Calculated properties

At the HSE06+D3(BJ) level, P incorporated on the Se sublattice (site 3 of 4) in ordered In₀.₅Ga₀.₅Se [No. 156] (25% P-doped) (remark: doubtful) shows a total magnetization of the cell of 0.125 Bohr magnetons and a maximum atom-resolved spin moment of 0.043 Bohr magnetons. At the hybrid DFT (HSE06) level, a neutral As vacancy (site 1 of 4) in Ga3PAs2 [P3m1] (36-atom cell) shows a total magnetization of the cell of 0.992 Bohr magnetons and a maximum atom-resolved spin moment of 0.122 Bohr magnetons. According to DFT (LDA), the (0 0 1) fcc Ni surface (5.2 Å thin film) has a D(E) averaged from about 0.2 eV below to about 0.2 eV above EF of 1.634 states/eV per atom, a near-EF spin polarization of -79.64 % and a maximum atom-resolved spin moment of 0.758 Bohr magnetons. At the DFT (PBE) level, the (0 1 0) Fe₂Co surface [No. 69] (10.1 Å thin film) shows a magnetic moment of 2.4 Bohr magnetons per atom. At the rSCAN level, I incorporated on the S sublattice in a sheet of Al₄Te₂SeS (1 out of 4) shows an E_vac − EF of 3.8 eV. According to PBE+D3(BJ), a 2D form of ordered GaSe₀.₅S₀.₅ [No. 156] (N = 2 layers) (remark: doubtful) has an electron affinity χ of 4.3 eV. At the DFT (PBE) level, a neutral vacant N site (site 4 of 8) in ordered Ge₁.₅Si₁.₅N₄ [No. 9] (28 atoms per supercell) shows a total magnetization of the cell of 1 Bohr magnetons and a maximum atom-resolved spin moment of 0.080 Bohr magnetons. At the hybrid DFT (HSE06) level, a neutral vacant O site (3-fold site) in Mn₂V₂O₇ [No. 12] (33 atoms per supercell) shows a total magnetization of the cell of 32 Bohr magnetons and a maximum atom-resolved spin moment of 4.000 Bohr magnetons. According to GFN1-xTB (tight binding), Ge₅Si₉ [No. 160] has a bulk elastic modulus of 79 GPa. At the DFT (r2SCAN) level, InGa3PAs3 [Pm] shows an average volume per atom of 23 Å^3/atom. According to DFT (PBEsol), Mg₃SeO₆ [No. 148] has a c44 of 84.85 GPa, a Γ-point frequency of the computational cell's topmost phonon branch of 743.8 1/cm, a Poisson's ratio (Hill) of 0.252, an aggregate compressional wave velocity VP of 7.871 km/s, a speed of sound (shear waves, polycrystal) of 4.532 km/s and a θD from the mean sound velocity of 689.6 K. According to WC, O incorporated on the N sublattice (site 2 of 3) in TaNb₃PN₃ [No. 6] (1 out of 12) has a D(E) averaged from about 0.4 eV below to about 0.4 eV above EF of 0.161 states/eV per atom. According to DFT (r2SCAN), the (0 1 0) In₃GaAs₂Sb₂ surface [No. 8] (8.8 Å thin film) has a computed minimum direct band gap of 1.063 eV. At the DFT (PBEsol) level, As incorporated on the Ge sublattice in LaRu₃GeSi [No. 188] (25% As-doped) (remark: doubtful: the cell's symmetry or starting geometry may have kept it from a lower structure) shows a unit-cell edge length a of 5.623 Å, a c-axis length of 7.352 Å, a mean distance between the dopant and its 6 nearest neighbours of 2.457 Å and a relative change in volume per atom of 0.455 %. At the hybrid DFT (HSE06) level, a (110) film of AlAs (about 14 Å thick, with Sb for the outermost As) shows a VBM depth below vacuum of 5.2 eV. According to r2SCAN+rVV10, AlGa3Te2SeS [P3m1] (remark: doubtful: it includes the strain energy of another functional's geometry) has a ΔEf of -0.5 eV/atom. According to DFT (PBEsol), WMo₂S₆ [No. 8] has a computed electronic band gap of 0.8 eV. According to DFT (PBEsol), SrPbNiWO₆ [No. 216] has an average volume per atom of 12 Å^3/atom. According to SCC-DFTB+LJ (tight binding), the neutral vacancy (site 2 of 2) in graphite (C) [No. 194] (48-atom supercell at +3% equibiaxial strain parallel to (0001), pure elements as reservoirs) (remark: doubtful: it includes the strain energy of another functional's geometry) has a ΔEf of 8.3 eV. At the HSE06@PBE level, 1T-HfSe₂ shows a computed minimum direct band gap of 2.243 eV. Measurements on it find a smallest direct gap of 2.02 eV (1T, reflectivity). At the revTPSS level, alpha-SrSi₂ (remark: doubtful: it includes the strain energy of another functional's geometry) shows a ΔEf of -0.4 eV/atom. In the lab, SrSi2 (I41/amd) shows a formation enthalpy of -120.9 kJ/mol (298 K, Knudsen effusion mass spectrometry and weight loss). At the DFT (PBEsol) level, a neutral Ag-on-Au antisite (next to 6 Ag and 6 Au) in Au₃Ag₃In₂ [No. 3] (32-site supercell, all Δμ = 0 relative to the elemental phases) shows a ΔEf of 0.0 eV. According to MACE-MPA-0 (machine-learned potential), Cu₂PdSn [No. 11] has a lowest zone-center optical phonon frequency (negative if imaginary) of 63.22 1/cm. At the DFT (PBEsol) level, the (0 0 1) ZrB₁₂ surface [No. 225] (3.7 Å thin film) shows an E_vac − EF of 6.0 eV. According to MS2, the (0 0 1) WGe₂ surface [No. 139] (16.6 Å thin film) has a D(E) averaged from about 0.2 eV below to about 0.2 eV above EF of 0.631 states/eV per atom. According to DFT (PBE), the (101̄0) GaSc₂N₃ surface [No. 164] (5.5 Å thin film) has a VBM depth below vacuum of 5.3 eV. According to DFT (PBEsol), a 2D form of 3R-MoS₂ [No. 160] (N = 4 layers) (remark: doubtful) has an electron affinity χ of 4.3 eV. Experimentally, MoS2 (P63/mmc) has an electron affinity of 4 eV. According to DFT (r2SCAN), N substituting for Ge (next to 3 Ge and 1 Sn) in Sn4SiGe5 [R3m] (20% N) has a unit-cell edge length a of 4.237 Å, a c-axis length of 49.12 Å, a mean distance between the dopant and its 4 nearest neighbours of 2.394 Å and a relative change in volume per atom of -6.959 %. According to DFT (PBE), a (112̄0) thin film of AlBN₂ (approximately 9 Å thick, {110} in cubic notation) has a unit-cell edge length a of 4.964 Å, a lattice constant b of 4.972 Å, an average nearest-neighbor distance ⟨dNN⟩ of 1.598 Å and a distance between the outermost atomic planes of 7.473 Å. According to PET-OMAD-S (machine-learned potential), fcc Pd has an aggregate compressional wave velocity VP of 4.526 km/s, a speed of sound (shear waves, polycrystal) of 1.631 km/s and a θD from the mean sound velocity of 226.0 K. In experiments on it, the longitudinal speed of sound is 4.599 km/s (298 K, quasi-isotropic), the transverse speed of sound is 1900 m/s (fcc) and the Debye temperature is 274 K (compiled low-temperature limit). According to DFT (PBE), Ga2AsBi [P3m1] (remark: doubtful) has a c44 of 21.21 GPa, a Poisson's ratio (Hill) of 0.304, an aggregate compressional wave velocity VP of 3.425 km/s, a speed of sound (shear waves, polycrystal) of 1.816 km/s and a θD from the mean sound velocity of 197.9 K. According to DFT (PBE), B incorporated on the Si sublattice in HfSiO₄ [No. 216] (1 out of 4) has a total magnetization of the cell of 1 Bohr magnetons and a maximum atom-resolved spin moment of 0.171 Bohr magnetons.